Compound & Space group & System & Functional & Remark & Result & experimental value \\
\hline
Mg3Al2O6 & R3m & on the lattice of Mg3Ga2O6 & r2SCAN+D3(BJ)-ATM & - & calculated direct gap E$_{g}$,dir 4.133 eV & - \\
trigonal In$_{2}$GaAs$_{3}$ & P3m1 & - & LDA & - & E$_{form}$ -0.22 eV/atom & - \\
orthorhombic Cd$_{2}$Ag$_{3}$ & Immm & - & r2SCAN & - & unit-cell parameter a 2.984 Å; b-axis length 4.118 Å; unit cell dimension c 14.98 Å; D$_{calc}$ 9.894 g cm⁻³; average nearest-neighbor distance 2.938 Å; min. Cd–1NN distance 2.928 Å & - \\
orthorhombic LuO$_{3}$ & Cmcm & +2% equibiaxial strain in (001), other strain components zero & optB88-vdW & - & average DOS within approximately ±0.2 eV of the Fermi level 1.082 states/eV per atom & - \\
hexagonal CdS & P6$_{3}$mc & - & PBEsol & without LO-TO splitting & maximum zone-center phonon frequency (no LO-TO splitting) 296 cm⁻¹ & CdS (F-43m): highest zone-centre phonon = 246 cm⁻¹ (film, 4.1 nm, 100 K, in situ resonant Raman) \\
CdGeBi2 & I-42d & on the lattice of CdPbBi2 & r2SCAN & - & average nearest-neighbor distance 2.921 Å; average of the 4 shortest interatomic distances from the Ge site 2.882 Å & - \\
cubic PdPtIn$_{2}$ & Fm$\bar{3}$m & - & MACE-MPA-0 (machine-learned potential) & - & Hill shear modulus 16.35 GPa; E$_{VRH}$ 46.93 GPa; c$_{11}$ 124.0 GPa; c$_{12}$ 117.8 GPa; c$_{44}$ 40.72 GPa; Poisson's ratio (Hill) 0.435 & - \\
hexagonal InZrAg & P6$_{3}$/mmc & - & TM & - & average DOS within approximately ±0.2 eV of the Fermi level 0.752 states/eV per atom & - \\
FeIn & Cmmm & - & PBEsol & - & average DOS within approximately ±0.4 eV of the Fermi level 0.749 states/eV per atom; spin polarisation in the vicinity of the Fermi level -42.26 %; maximum local spin moment 2.082 μ_B & - \\
LuAgSSe & R-3m & - & r2SCAN & - & static relative permittivity 21.2 & - \\
monoclinic InGa$_{6}$N$_{4}$Sb$_{3}$ & Cm & - & MACE-MPA-0 (machine-learned potential) & - & Hill shear modulus 15.69 GPa; E$_{VRH}$ 42.75 GPa; Poisson's ratio (Hill) 0.362; polycrystalline longitudinal sound velocity 3.476 km/s; polycrystalline transverse sound velocity 1.616 km/s; elastic-constant Debye temperature T$_{D}$ 203.6 K & - \\
hexagonal ScPtGa & P6$_{3}$/mmc & - & BEEF-vdW & - & lowest optical phonon frequency at Γ (imaginary shown as negative) 55.73 cm⁻¹ & - \\
β-Ti3Au & Pm-3n & - & PBEsol & - & λ$_{ep}$ 0.392; electron mean free path λ (300 K) 3.873 nm & - \\
orthorhombic Rb$_{4}$I$_{3}$BrF$_{4}$ & Amm2 & - & AM05 & - & direction-averaged hole mass m$_{h}$ (harmonic mean) 1.397 m_0 & - \\
tetragonal BaIrGe & P4/nmm & (001) biaxial strain, ε = +3% & r2SCAN & doubtful: it relaxed to a cell whose proportions differ from the given one's by over 8% & calculated band gap 0.00 eV & - \\
tetragonal PdCuGa$_{2}$ & P4/mmm & - & MACE-MPA-0 (machine-learned potential) & - & c$_{44}$ 20.59 GPa; Poisson's ratio (Hill) 0.446; polycrystalline longitudinal sound velocity 3.616 km/s; polycrystalline transverse sound velocity 1.133 km/s; elastic-constant Debye temperature T$_{D}$ 157.8 K & - \\